Ni2PtFe (Pmmm) by DFT (PBEsol) -> magnetic moment 1.07 μ_B/atom
B2 MnNi by r2SCAN meta-GGA -> magnetic moment 2.41 μ_B/atom
SnRuSr2O6 (Fm-3m) by DFT-LDA -> magnetic moment 0.19 μ_B/atom
MnLi2O2 (P-3m1), +1% uniaxial strain along [0001] by DFT (PBEsol) -> magnetic moment 1.00 μ_B/atom
NiAs-type FeTe by DFT (PBE) -> magnetic moment 0.94 μ_B/atom
In2CuCoLi4 (R3m) by DFT-LDA -> magnetic moment 0.00 μ_B/atom
CoMg2O3F (Pnma) by r2SCAN meta-GGA -> magnetic moment 0.00 μ_B/atom
MgMn5S3Se3 (P3m1), -1.5% biaxial strain in the (10-10) plane by DFT (PBE) -> magnetic moment 2.08 μ_B/atom
PdCo3Fe4 (Im-3m) by DFT (PBE) -> magnetic moment 2.07 μ_B/atom
Ni2Fe (I4/mmm) by MS2 -> magnetic moment 1.35 μ_B/atom [measured: Ni2Fe (alloy, Fm-3m): saturation moment per atom 1.444 μB (2 K, SQUID)]
TaTiO4 (P-4m2) by DFT-LDA -> magnetic moment 0.13 μ_B/atom
VZrSe4 (Pc), +1.6% biaxial strain in the (001) plane, other dimensions held by PW91 -> magnetic moment 0.18 μ_B/atom
RuCo2Ni (P4/mmm) by DFT-LDA -> magnetic moment 0.70 μ_B/atom
Nb4Ta2EuO16 (Amm2) by PBE+U -> magnetic moment 0.30 μ_B/atom
Cu2CeGe2 (I4/mmm) by DFT-LDA -> magnetic moment 0.09 μ_B/atom
epsilon-Co3N by AM05 -> magnetic moment 0.72 μ_B/atom
AgNi2Al (P3m1), -3.6% biaxial strain in the (10-10) plane, other dimensions held by DFT (PBE) -> magnetic moment 0.05 μ_B/atom
CoFeF4 (Cmmm), -2.4% uniaxial strain along [010] by SCAN -> magnetic moment 0.17 μ_B/atom
Ni6GaAl (P4/mmm), -1% biaxial strain in the (001) plane by DFT (PBEsol) -> magnetic moment 0.17 μ_B/atom
PdCo (P-6m2), -0.75% uniaxial strain along [0001] by r2SCAN meta-GGA -> magnetic moment 1.15 μ_B/atom [measured: unstrained PdCo (alloy, Fm-3m): saturation moment per atom 1.165 μB (magnetic induction)]
CdV3ScO8 (Cmc2_1) by r2SCAN meta-GGA -> magnetic moment 0.00 μ_B/atom
V3ZrO8 (P-4m2) by DFT (PBE) -> magnetic moment 0.25 μ_B/atom
Cr3Li2SeO8 (R-3m) by DFT (PBE) -> magnetic moment 0.57 μ_B/atom
Pt2CoFe2 (I4mm) by WC -> magnetic moment 1.56 μ_B/atom
PdFe (R-3m), on the lattice of NiFe by r2SCAN meta-GGA -> magnetic moment 1.55 μ_B/atom [measured: unstrained PdFe (alloy, Fm-3m): saturation moment per atom 1.685 μB (magnetic induction)]
PdCo3 (P-6m2) by r2SCAN meta-GGA -> magnetic moment 1.46 μ_B/atom
CoBaS2 (P4/nmm) by DFT (PBEsol) -> magnetic moment 0.03 μ_B/atom
FeAl2F9 (P-3m1), +2% biaxial strain in the (0001) plane by RPBE+U -> magnetic moment 0.42 μ_B/atom
CoIrMn2Ge2 (P-6m2), +2% biaxial strain in the (0001) plane by DFT (PBE) -> magnetic moment 1.02 μ_B/atom
Mn4Na4PAs3 (Pmm2), spins alternating (100) planes by optB88-vdW -> magnetic moment 0.00 μ_B/atom
MnFeBr6 (R3), +2.4% biaxial strain in the (0001) plane by DFT-LDA -> magnetic moment 0.12 μ_B/atom
Co3Fe (Cmmm) by BLYP -> magnetic moment 1.85 μ_B/atom